Relaxed structures from a DFT study of I on P's site in AlP (F-43m)

They can include metastable forms and reference structures, such as a clean host or a free molecule. Learned potentials proposed many of the starting structures, and made any amorphous part.

A periodic cell (Al27IP26), relaxed in DD-RSH-CAM:
54
Lattice="-8.2175 0 8.2175 0 8.2175 8.2175 -8.2175 8.2175 0" pbc="T T T"
Al -5.477 2.746 2.736
Al -0.154 2.938 2.918
Al -5.269 8.06 2.947
P -4.104 4.117 4.11
P -6.864 6.834 4.114
P -9.596 9.584 4.119
Al -5.47 5.488 5.487
Al -0.035 5.52 5.52
Al -8.206 8.231 5.496
Al -5.462 10.948 5.488
Al -10.947 10.958 5.485
Al -2.64 8.13 5.571
P -6.875 4.129 6.817
P -9.59 6.858 6.842
P -12.314 9.583 6.833
P -6.842 9.6 6.849
P -9.587 12.313 6.846
P -4.145 6.846 6.873
Al -0.667 7.539 7.547
Al -5.3 2.937 8.057
Al -8.214 5.5 8.218
Al -2.693 5.518 8.184
Al -10.938 8.231 8.225
Al -5.491 8.215 8.216
Al -2.757 10.947 8.211
Al -8.228 10.952 8.205
Al -5.494 13.683 8.204
I -15.141 9.499 9.506
P -9.612 4.128 9.56
P -12.318 6.835 9.569
P -6.845 6.851 9.586
P -9.585 9.6 9.59
P -4.122 9.593 9.585
P -6.855 12.325 9.576
P -12.297 12.354 9.614
P -9.632 15.056 9.655
Al -8.215 8.217 10.938
Al -8.228 13.682 10.937
Al -10.944 5.488 10.961
Al -5.473 5.487 10.959
Al -2.763 8.228 10.96
Al -10.946 10.947 10.97
P -9.558 6.848 12.283
P -6.846 9.593 12.308
P -9.58 12.333 12.321
P -12.314 15.076 12.334
P -12.246 9.578 12.406
P -15.033 12.356 12.357
Al -5.471 8.227 13.667
Al -8.222 10.948 13.671
Al -10.954 13.69 13.694
P -14.994 15.055 15.015
P -9.579 9.671 15.068
P -12.325 12.334 15.072

A periodic cell (Al27IP26, charge +1, atomic moments summing to 0.2 μB), relaxed in r2SCAN with forces of up to 0.15 eV/Å left:
54
Lattice="-8.2175 0 8.2175 0 8.2175 8.2175 -8.2175 8.2175 0" pbc="T T T"
Al -5.464 2.735 2.733
Al -2.754 5.491 2.745
Al -0.18 2.946 2.91
Al -4.988 7.737 3.218
P -4.107 4.106 4.098
P -6.903 6.818 4.141
P -9.593 9.579 4.111
Al -2.767 8.184 5.443
Al -2.743 2.74 5.463
Al -10.947 5.48 5.471
Al -5.459 5.491 5.452
Al -8.213 8.23 5.499
Al -5.477 10.952 5.506
P -6.878 4.13 6.815
P -4.113 6.846 6.85
P -9.586 6.858 6.834
P -12.314 9.577 6.826
P -9.588 12.332 6.831
P -6.845 9.59 6.857
Al -5.296 2.944 8.022
Al -0.204 8.032 7.995
Al -8.21 5.502 8.21
Al -2.737 5.483 8.201
Al -10.924 8.23 8.207
Al -5.469 8.215 8.211
Al -8.217 10.962 8.206
Al -2.76 10.953 8.209
Al -5.474 13.668 8.217
P -9.604 4.133 9.546
P -12.279 6.822 9.52
P -6.846 6.864 9.574
P -9.564 9.587 9.576
P -4.109 9.59 9.574
P -6.84 12.316 9.58
P -12.298 12.351 9.606
P -9.597 15.056 9.598
I -14.986 9.479 9.66
Al -5.483 5.51 10.941
Al -2.76 8.228 10.944
Al -10.916 10.953 10.94
Al -8.206 13.669 10.942
Al -8.21 8.213 10.953
P -9.579 6.849 12.308
P -6.845 9.595 12.305
P -9.584 12.336 12.313
P -15.032 12.351 12.346
P -12.319 15.067 12.322
P -12.287 9.661 12.35
Al -8.223 5.487 13.682
Al -5.483 8.23 13.658
Al -8.214 10.95 13.659
P -9.622 9.614 15.018
P -15.037 15.05 15.041
P -12.321 12.337 15.053
